Computed values

With GGA-PBEsol, we obtain for sodium germanate (Na2GeO3) (space group Cmc21) ((001)-plane biaxial strain: -3%) (remark: doubtful) a hole effective mass (harmonic mean over directions) of 3.485 m_0.
Calculations on Ga2NI (space group P-6m2) with vdW-DF yield an atomic volume of 25 Å3/atom.
With PET-OMAD-S (machine-learned potential), we obtain for YSc2AlN4 (space group I-4m2) a ΔE relative to the I4/mmm configuration of 34.01 meV per atom.
Calculations on ZnSiN2 (space group R3m) with LDA yield a calculated bandgap of 0.8 eV.
Calculations on a sheet of CrPCl (+1% uniaxial strain in its plane, at right angles to a shortest lattice vector) with GGA-PBEsol (remark: doubtful) yield a VBM depth below vacuum of 6.1 eV.
With HSE06@PBE, we obtain for Mg2ZnO3 (space group P-3m1) a calculated Eg (direct) of 4.806 eV.
With PW91, we obtain for tungsten phosphide (WP) (space group P-6m2) a mean density of states in a window of roughly ±0.2 eV centred on EF of 0.398 states/eV per atom and an average electron speed at the Fermi level of 6.606 10⁵ m/s.
Calculations on zirconium germanate (ZrGeO4) (space group I-4m2) with GW (G0W0@PBEsol) yield a calculated bandgap of 4.6 eV.
Calculations on CdI2-type magnesium iodide ((0001)-plane biaxial strain: -0.8%) with r2SCAN+D3(BJ) yield an atomic volume of 34 Å3/atom. In the lab, unstrained MgI2 (P-3m1) shows a volume of 34.18 Å³/atom (150 K, diffraction).
With GGA-PBEsol, we obtain for InGa3 (space group P63/mmc) (remark: doubtful) a mean density of states in a window of roughly ±0.2 eV centred on EF of 0.370 states/eV per atom.
Calculations on Co2ZrWO8 (space group Amm2) with LDA+U (remark: not the ground state) yield a largest on-site spin moment of 3.010 μ_B.
Calculations on MgZn2O3 (space group P3m1) with r²SCAN yield a calculated density of 4.745 g/cm³, a mean nearest-neighbour distance of 1.969 Å, a unit-cell parameter a of 3.228 Å, a c-axis length of 7.876 Å and an average nearest-neighbor distance at the 4-coordinate Mg site of 1.964 Å.